First-principles data

## delafossite AgInO2 in R-3m
GGA-PBEsol results
volume: 14.6 Å³ per atom
expt.: volume 14.63 Å³/atom (diffraction)

## B₂InP₂As in Pmm2, No. 25
r²SCAN results
volume: 16.3 Å³ per atom

## Mg₄La₂PtCu in Amm2, No. 38
PET-OMAD-S (machine-learned potential) results
volume: 22.8 Å³ per atom

## RbFeMo2O8 in P-3
MACE-MPA-0 (machine-learned potential) results
remark: not the ground state
volume: 19.4 Å³ per atom

## LaCuGa₃ in I4mm, No. 107
GGA-PBEsol results
volume: 18.8 Å³ per atom
expt.: volume 19.17 Å³/atom (293 K, diffraction)

## pyroxene-type BiGaO₃
r²SCAN results
volume: 14.0 Å³ per atom

## Pb3Ti2SnO9 in Cm
MACE-MPA-0 (machine-learned potential) results
volume: 13.6 Å³ per atom

## Ir₂BiO₆ in P3̄1m, No. 162
GGA-PBEsol results
remark: not the ground state
volume: 12.7 Å³ per atom

## Sc₄Co in I4/m, No. 87
PET-OMat-S (machine-learned potential) results
volume: 21.0 Å³ per atom

## TaPt in P4/mmm
EAM (force field) results
remark: doubtful: it relaxed to a cell whose proportions differ from the given one's by over 8%
volume: 16.6 Å³ per atom

## OsHBrCl₅ in Cm, No. 8
rev-vdW-DF2 results
volume: 23.6 Å³ per atom

## Li3NbO4 in C2/m
GGA-PBEsol results
volume: 9.2 Å³ per atom
expt.: volume 9.39 Å³/atom (20 K, diffraction)

## W₂Os₄GaSn in P4/mmm, No. 123
GGA-PBEsol results
volume: 15.0 Å³ per atom

## Ag2Al in Cm
EAM (force field) results
volume: 16.9 Å³ per atom

## VPd in Pnma, No. 62
GGA-PBEsol results
volume: 13.7 Å³ per atom

## RuRh2CoAl4 in C2/m
r²SCAN results
volume: 12.7 Å³ per atom